Computed values

* NbSiC2 (P3m1): DFT (r2SCAN) unit-cell parameter a 3.211 Å, lattice parameter c 10.97 Å, D$_{calc}$ 4.916 g/cc, average nearest-neighbor distance ⟨d$_{NN}$⟩ 1.968 Å
* AlN (F-43m): DFT (PBEsol) unit-cell parameter a 4.378 Å, D$_{calc}$ 3.245 g/cc, average nearest-neighbor distance ⟨d$_{NN}$⟩ 1.896 Å; vs experiment: a = 4.38 Å (zincblende, 298 K); AlN (wurtzite, P63mc): density 3.2 g/cm³ (technical-grade ceramic, approximate guide value)
* Rb$_2$Mn$_3$GeF$_{12}$ (R$\bar{3}$m): PBE+U unit-cell parameter a 7.549 Å, lattice parameter c 19.14 Å
* Ni$_2$HgSi (nickel mercury silicide) (P4/mmm), pressurized to 8 GPa: DFT (PBE) unit-cell parameter a 2.814 Å, lattice parameter c 6.511 Å, D$_{calc}$ 11.14 g/cc, average nearest-neighbor distance ⟨d$_{NN}$⟩ 2.471 Å, shortest bond length from Ni to its first coordination sphere 2.357 Å, longest center-to-vertex distance in the Ni coordination polyhedron 2.816 Å
* antiperovskite Sc$_3$InB (Pm$\bar{3}$m), pressurized to 6 GPa: DFT (r2SCAN) unit-cell parameter a 4.588 Å, D$_{calc}$ 4.479 g/cc, average nearest-neighbor distance ⟨d$_{NN}$⟩ 2.484 Å, shortest bond length from B to its first coordination sphere 2.294 Å, longest center-to-vertex distance in the B coordination polyhedron 2.294 Å, ΔV/V -6.245 %; vs experiment: Sc3InB (Pm-3m) at ambient pressure: a = 4.56 Å (diffraction)
* lead scandium tantalate (P4/mmm), pressurized to 2 GPa: DFT (r2SCAN) unit-cell parameter a 4.042 Å, lattice parameter c 8.162 Å, D$_{calc}$ 9.167 g/cc, average nearest-neighbor distance ⟨d$_{NN}$⟩ 2.138 Å, shortest bond length from Pb to its first coordination sphere 2.703 Å, longest center-to-vertex distance in the Pb coordination polyhedron 3.051 Å
* MnFeP$_2$S$_6$ (C2), under uniaxial strain of +2.25% in the [010] direction: rev-vdW-DF2 unit-cell parameter a 5.857 Å, unit-cell parameter b 10.45 Å, lattice parameter c 6.556 Å, D$_{calc}$ 3.153 g/cc, average nearest-neighbor distance ⟨d$_{NN}$⟩ 2.140 Å, shortest bond length from S to its first coordination sphere 2.048 Å
* Fe$_2$VAs$_3$ (iron vanadium arsenide) (Pm): DFT (PBE) unit-cell parameter a 5.589 Å, unit-cell parameter b 3.335 Å, lattice parameter c 18.39 Å, β (conventional cell) 90.10 degrees